Simulation summary

BaMnOsO6 (barium manganese osmium oxide) (space group No. 162) by DFT (PBEsol) → mean atomic volume 14.1 Å³/atom
Mg3Cd2ZnS6 (magnesium cadmium zinc sulfide) (space group No. 156) by r2SCAN meta-GGA → mean atomic volume 23.0 Å³/atom
NaAlO2 (sodium aluminum oxide) (space group No. 194) by WC → mean atomic volume 11.4 Å³/atom
Fr3KBr4 (francium potassium bromide) (space group No. 65), uniaxial [010] strain of -3% by HSE06 hybrid DFT → mean atomic volume 47.8 Å³/atom
TaNbRu3 (space group Cmcm) by PET-MAD-S 1.6 (machine-learned potential) → mean atomic volume 15.7 Å³/atom
C2H6Cl5SeTa (space group No. 36), at 0.5 GPa by HSE06+D3 → mean atomic volume 17.1 Å³/atom
Mn2HfTeO8 (space group No. 65), spin polarization neglected by r2SCAN meta-GGA → mean atomic volume 10.6 Å³/atom
Cu2GeS2Te (space group Imm2) by SG4 → mean atomic volume 20.3 Å³/atom
TaNbSi2P2 (space group No. 6) by r2SCAN meta-GGA (remark: doubtful: the cell's symmetry or starting geometry may have kept it from a lower structure) → mean atomic volume 16.6 Å³/atom
AlInB8P6Sb4 (space group No. 6), uniaxial [010] strain of +2% by r2SCAN meta-GGA → mean atomic volume 16.6 Å³/atom
Zn2Cd3S3Se2 (space group Imm2) by HSE06 hybrid DFT → mean atomic volume 24.4 Å³/atom
intermetallic MgNi2 (space group No. 227) by MACE-MPA-0 (machine-learned potential) → mean atomic volume 13.1 Å³/atom; vs measured: MgNi2 (P63/mmc): volume 13.29 Å³/atom (diffraction)
Cs2PdF6 (cesium palladium fluoride) (space group No. 225) by PET-OMat-S (machine-learned potential) → mean atomic volume 21.8 Å³/atom; vs measured: volume 20.25 Å³/atom (diffraction)
Cd3Se2Te (space group P-3m1) by rev-vdW-DF2 → mean atomic volume 24.8 Å³/atom
SnPtS4 (space group P3m1), -1% biaxial strain in the (0001) plane by PET-OMAD-S+D3(BJ) (machine-learned potential) (remark: doubtful: it relaxed to a cell whose proportions differ from the given one's by over 8%) → mean atomic volume 18.7 Å³/atom
Cs2InBiBr6 (space group Fm-3m) by DFT (PBEsol) → mean atomic volume 39.6 Å³/atom